Simulation summary

| compound | space group | method | calculated bandgap [eV] | experimental value |
|---|---|---|---|---|
| TiMg4N4 | P-1 | DD-r2SCANH | 3.40 | - |
| Ga2SiS | I-42d | DFT-HSE06 | 2.07 | - |
| K16Na16PbO48Te15 | P3 | DFT-HSE06 | 3.55 | - |
| CuKTe2 | P4/nmm | r2SCAN+rVV10 | 0.00 | - |
| PbBa3Te4 | Pmmm | DFT-HSE06 | 2.18 | - |
| Hf15ZrO32 | P1 | DFT-HSE06 | 5.63 | - |
| Ca2AlTiO5 | Ima2 | DFT-r2SCAN | 0.00 | - |
| SnInAgSe4 | I-4 | DFT-r2SCAN | 1.14 | SnInAgSe4 (tetragonal): band gap 0.94 eV |
| MnSc16Ge15O56 | R-3m | DFT-HSE06 | 4.44 | - |
| ZnCd2Se3 | Imm2 | evGW0 | 2.04 | ZnCd2Se3 (alloy, P63mc): band gap 1.99 eV (295 K, photoluminescence) |
| Bi2ZnCa | P4/nmm | DFT-r2SCAN | 0.00 | - |
| trisodium oxybromide | Pm-3m | DFT-HSE06 | 3.38 | - |
| Gd2Ru2O7 | Fd-3m | DFT-HSE06 | 1.56 | - |
| CdSr4Ba11O16 | I4/mmm | r2SCAN0 | 4.58 | - |
| SnInCuS4 | P4322 | DFT-HSE06 | 1.75 | SnInCuS4 (alloy, Fd-3m): band gap 1.52 eV (UV-vis-NIR spectroscopy) |
| OsInBa2O6 | Fm-3m | DFT-HSE06 | 2.41 | - |
| SnTe5 | P2/m | optB86b-vdW | 0.00 | - |
| Pb6SiO8 | F-43m | DFT-HSE06 | 3.12 | - |
| SrAlSiN3 | Cc | DFT-r2SCAN | 3.86 | - |
| dicalcium germanide | Pnma | DFT-HSE06 | 0.71 | - |
| FeTiTaO6 | P42nm | DFT-HSE06 | 3.46 | - |
| HfSr2S4 | Pbam | r2SCANh | 2.46 | - |
| wolframite-type magnesium molybdate | - | DFT-r2SCAN | 2.89 | MgMoO4 (C2/m): optical gap 4.97 eV (the energy at which the edge's Urbach tails converge, from 100 to 500 K, by optical absorption, on a single crystal) |
| ordered CdTe0.5Se0.25S0.25 | I-4 | DD-RSH-CAM with spin-orbit coupling | 1.78 | - |